[r2SCAN] NiAs-type NbS, +2% axial strain along [1-100] at fixed cross-section: density of electronic states g(E) within roughly 0.2 eV on either side of the Fermi level = 0.657 states/eV per atom, average v_F = 5.323 10⁵ m/s, E_strained − E_unstrained = 4.643 meV/atom, axial stress under uniaxial loading (tensile positive) = 4.960 GPa
[GW (G₀W₀@PBE)] CsCl-type RuV, +2% biaxial strain parallel to (110): density of electronic states g(E) within roughly 0.2 eV on either side of the Fermi level = 1.766 states/eV per atom, average v_F = 2.550 10⁵ m/s
[PBEsol] InHf4GeN2 [No. 187]: density of electronic states g(E) within roughly 0.2 eV on either side of the Fermi level = 0.374 states/eV per atom, polycrystalline shear modulus in the Voigt-Reuss-Hill approximation = 89.17 GPa, Young's modulus E in the Hill approximation = 227.1 GPa, second-order elastic constant C11 = 269.0 GPa, second-order elastic constant C12 = 92.42 GPa, second-order elastic constant C13 = 132.0 GPa
[PBEsol+SOC] Ni2Pt7 [No. 162], +2.4% biaxial strain parallel to (11-20): density of electronic states g(E) within roughly 0.2 eV on either side of the Fermi level = 1.678 states/eV per atom, maximum site-projected spin moment = 0.802 μB, largest single-atom μ_orb (magnitude) = 0.084 μB
[AM05] Al3CuPdNiZr3 [No. 174]: density of electronic states g(E) within roughly 0.2 eV on either side of the Fermi level = 0.628 states/eV per atom
[vdW-DF3-opt2] W2V3 [No. 166]: density of electronic states g(E) within roughly 0.2 eV on either side of the Fermi level = 1.017 states/eV per atom
[r2SCAN] WNbSiC3 [No. 156], +0.8% biaxial strain parallel to (10-10): density of electronic states g(E) within roughly 0.2 eV on either side of the Fermi level = 0.408 states/eV per atom, E_strained − E_unstrained = 2.222 meV/atom, average in-plane stress (tensile positive) = 3.574 GPa
[LDA] Ni2In-type CoMnGe, +3% [11-20] uniaxial strain: density of electronic states g(E) within roughly 0.2 eV on either side of the Fermi level = 0.900 states/eV per atom, spin polarization near the Fermi level = -13.91 %, maximum site-projected spin moment = 2.639 μB, E_strained − E_unstrained = 8.112 meV/atom, axial stress under uniaxial loading (tensile positive) = 7.432 GPa [experiment: CoMnGe (hexagonal Ni2In-type, P63/mmc): ordered moment = 2.4 μB (for Mn, NMR)]
[r2SCAN] GaInScMg [No. 47]: density of electronic states g(E) within roughly 0.2 eV on either side of the Fermi level = 0.295 states/eV per atom, average v_F = 7.994 10⁵ m/s, Drude ħω_p (rms average over x, y and z) = 5.210 eV, ρ_0λ averaged over transport directions = 15.85 10⁻¹⁶ Ω m²
[mBEEF] C40 VSi2: density of electronic states g(E) within roughly 0.2 eV on either side of the Fermi level = 0.532 states/eV per atom, energy relative to the P6422 phase = 0.00 meV/atom
[r2SCAN] TaRhPt2 [P4/mmm]: density of electronic states g(E) within roughly 0.2 eV on either side of the Fermi level = 0.233 states/eV per atom, average v_F = 3.835 10⁵ m/s, Drude ħω_p (rms average over x, y and z) = 2.804 eV, basal-plane Drude plasma energy ħω_p = 2.643 eV, ħω_p,c = 3.100 eV, ρ_0λ averaged over transport directions = 36.90 10⁻¹⁶ Ω m²
[vdW-DF2] Fe2Ni [Cmmm]: density of electronic states g(E) within roughly 0.2 eV on either side of the Fermi level = 1.067 states/eV per atom, spin polarization near the Fermi level = -51.91 %, maximum site-projected spin moment = 2.560 μB